rhombohedral CaO$_{3}$Ti in R3c | r²SCAN | volume 11 Å³ per atom [measured: CaO3Ti (Pnma): volume = 11.17 Å³/atom (diffraction)]
monoclinic Cd$_{2}$CuInSe$_{4}$ in Cm | rev-vdW-DF2 | volume 28 Å³ per atom
ScIn2N3 in P-3m1, -2.25% biaxial strain in the (0001) plane | r²SCAN | volume 12 Å³ per atom
rhombohedral CSe$_{2}$Ta$_{2}$ in R$\bar{3}$m | vdW-DF3-opt2 | volume 17 Å³ per atom
HgZn3SSe3 in P3m1 | PBEsol | volume 23 Å³ per atom
K2BiO3F in I4mm, #107 | PBEsol | volume 17 Å³ per atom
CuPb2As3 in Cc, +3% biaxial strain in the (010) plane | HSE06 | volume 28 Å³ per atom
tetragonal BiOPSr$_{4}$ in I4mm | PBEsol+D3 | volume 28 Å³ per atom
tetragonal CuNiTi$_{4}$ in P4/mmm | EAM (force field) (remark: doubtful: it relaxed to a cell whose proportions differ from the given one's by over 8%) | volume 16 Å³ per atom
triclinic AgBaBrI$_{5}$ in P1 | PBEsol | volume 43 Å³ per atom
WPtMo2S8 in P-6m2 | rVV10 | volume 19 Å³ per atom
TaMo6 in R-3m, +2% biaxial strain in the (0001) plane | MACE-MPA-0 (machine-learned potential) | volume 16 Å³ per atom
rhombohedral In$_{4}$SSe$_{3}$ in R3m, ε_[11$\bar{2}$0] = -1%, uniaxial | MACE-MPA-0+D3(BJ) (machine-learned potential) | volume 29 Å³ per atom
tetragonal CsO$_{2}$ | rev-vdW-DF2 | volume 23 Å³ per atom [measured: volume = 24.55 Å³/atom (diffraction)]
orthorhombic Ti$_{5}$Zr in Cmmm | SevenNet-0 (machine-learned potential) (remark: doubtful: it relaxed to a cell whose proportions differ from the given one's by over 8%) | volume 18 Å³ per atom
monoclinic CsIn$_{2}$KO$_{2}$ in Cm | LDA | volume 24 Å³ per atom